Simulation summary

B6P (R-3m), neutral point defect V_P, periodic cell with 28 atoms
functional: PBE
average outward movement of the atoms coordinating the defect site: 0.037 Å
largest host-atom relaxation distance: 0.050 Å

sodium molybdenum tungsten oxide (Na4MoWO8) (F-43m)
functional: r2SCAN
remark: doubtful
electron effective mass: 7.53 m0

magnesium indium selenide (MgIn2Se4) (R-3m), freestanding sheet, 1L
functional: HSEsol
electron affinity χ: 4.39 eV

Pb4Si4C5Ge3 (Pm)
functional: r2SCAN+SOC
average DOS within approximately ±0.4 eV of the Fermi level: 0.189 states/eV per atom

indium aluminum oxide (InAl3O6) (R3)
functional: PW91
enthalpy of formation: -2.70 eV atom⁻¹

scandium germanide (ScGe) (Cmcm), (010)-oriented surface, 15.2 Å thick film
functional: PBE
average DOS within approximately ±0.2 eV of the Fermi level: 0.550 states/eV per atom

(11-20) CuPt-ordered Ga2PAs surface, 5.9 Å thick film
functional: PBEsol
calculated bandgap: 0.20 eV
experimental value: bulk Ga2PAs (alloy, F-43m): band gap 2.0 eV (300 K)

hafnium manganese iron silicide (HfMn3Fe3Si6) (P2)
functional: PBEsol
remark: not the ground state
mass density: 7.146 g/cm^3
average nearest-neighbour interatomic distance: 2.403 Å
lattice parameter a: 4.832 Å
cell length b: 7.733 Å
unit-cell parameter c: 4.853 Å
conventional unit-cell parameter β: 119.5 °

MgGdGa (P-62m), (10-10) surface, 18.8 Å film
functional: r2SCAN
work function Φ: 3.16 eV

titanium cobalt palladium germanide (Ti3CoPd2Ge3) (Amm2), (010)-oriented surface, 5.7 Å thick film
functional: r2SCAN
surface energy: 2.05 J/m^2

rubidium palladium platinum chloride (Rb4PdPtCl8) (I4/mmm)
functional: PBE
remark: doubtful: it includes the strain energy of another functional's geometry
enthalpy of formation: -1.41 eV atom⁻¹

indium gallium antimonide (InGaSb2) (P3m1)
functional: r2SCAN
remark: doubtful: it includes the strain energy of another functional's geometry
enthalpy of formation: -0.20 eV atom⁻¹

(100) intermetallic Ru3Pt surface (Imm2), 6.8 Å thick film
functional: PBE
work function Φ: 4.83 eV

Ni2B (I4/mcm), Zn substituting for Ni, 1 in 16
functional: AM05
remark: doubtful: it includes the strain energy of another functional's geometry
substitution energy E_sub: 0.59 eV

hafnium platinum silicide (HfPtSi) (Pnma), (110)-oriented surface, 8.3 Å thick film
functional: PBE
remark: doubtful: it includes the strain energy of another functional's geometry
surface energy: 2.25 J/m^2

SnSi3Ge4 (Amm2), neutral point defect V_Sn, periodic cell with 32 atoms
functional: optB88-vdW
calculated gap between the highest occupied and lowest unoccupied levels: 0.000 eV

(110) alpha-ZnCl2 surface, 10.3 Å thick film
functional: AM05
valence band maximum below the vacuum level: 7.52 eV

WMoO5 (Amm2), (010) surface, 3.7 Å film
functional: vdW-DF2
remark: doubtful: it includes the strain energy of another functional's geometry
surface energy: 0.52 J/m^2

cobalt nickel boride (CoNiB2) (C2/m), (100)-oriented surface, 10.8 Å thick film
functional: PW91
average DOS within approximately ±0.2 eV of the Fermi level: 0.555 states/eV per atom

gallium aluminum arsenide (Ga4Al3As7) (R3m), point defect Sn_Al (site 2 of 3), on 1 of 9 sublattice sites
functional: MACE-MPA-0 (machine-learned potential)
substitution energy E_sub: 1.14 eV

Rb2SbBr6 (Fm-3m)
functional: PBEsol
enthalpy of formation: -1.26 eV atom⁻¹

tantalum niobium phosphide (TaNb5P6) (Imm2), (010)-oriented surface, 15.1 Å thick film
functional: PBE
average DOS within approximately ±0.2 eV of the Fermi level: 0.423 states/eV per atom

(11-20) Mg3SSe2 surface (P3m1), 4.1 Å thick film
functional: rSCAN
valence band maximum below the vacuum level: 6.40 eV

hafnium zirconium nitride (HfZrN2) (C2/m), (010)-oriented surface, 6.4 Å thick film
functional: PET-OMat-S (machine-learned potential)
surface energy: 1.90 J/m^2